## SnOHCl (space group Pmm2), on the lattice of TiOHCl
PBE results
density of states within about 0.2 eV of the Fermi energy: 0.050 states/eV per atom

## L10 NiPt (space group P4/mmm), magnetic ordering: ferromagnetic
PBEsol results
volume per atom: 12.8 Å³/atom

## TiGeO4 (space group Cmmm)
PBE results
remark: doubtful: it includes the strain energy of another functional's geometry
E_form: -2.27 eV atom⁻¹

## HfZr2TiSi8 (space group Amm2)
r²SCAN results
density of states within about 0.4 eV of the Fermi energy: 0.231 states/eV per atom

## NiAs-type SnCu, -4.5% uniaxial deformation along [0001]
PBEsol results
volume per atom: 17.9 Å³/atom
observed: unstrained SnCu (P63/mmc): volume = 19.33 Å³/atom (diffraction)

## CoPdGe2 (space group P21), at the lattice parameters of RuPdGe2
PBEsol results
average nearest-neighbour interatomic distance: 2.387 angstrom
average Co-site bond length (13 nearest neighbors): 2.777 angstrom

## Fe4C (space group Pm-3m), at the lattice parameters of Fe4N
LDA results
Poisson's ratio (Hill): 0.277
aggregate compressional wave velocity VP: 7.748 km/s
transverse sound velocity vt of the polycrystalline aggregate: 4.306 km/s
Debye temperature (elastic): 669.8 K

## Cu (space group Fm-3m)
LAK results
elastic constant C44: 96.33 GPa
Poisson's ratio (Hill): 0.333
aggregate compressional wave velocity VP: 4.969 km/s
transverse sound velocity vt of the polycrystalline aggregate: 2.487 km/s
Debye temperature (elastic): 361.1 K
observed: C44 = 75.4 GPa (at room temperature, by averaging published measurements, on single crystals), Poisson's ratio = 0.35 (fcc), longitudinal speed of sound = 5.01 km/s (298 K), transverse speed of sound = 2.325 km/s (polycrystal, 295 K), Debye temperature = 343 K (fcc)

## cubic caesium germanium iodide (space group Pm-3m)
r²SCAN results
min. optical phonon freq. at Γ (imag. as negative): -93.00 1/cm

## ScLuAl2O6 (space group Pmma), pressure: 2 GPa
PBEsol results
average electron effective mass: 1.42 mₑ

## Sn2SSe (space group P4/mmm), -1.6% uniaxial strain along [100]
SevenNet-0 (machine-learned potential) results
volume per atom: 26.3 Å³/atom

## Ba2BiTaO6 (space group Fm-3m)
WC results
theoretical band gap: 2.47 eV
observed: Ba2BiTaO6 (R-3): band gap = 3.2 eV (film, 40 nm, optical absorption)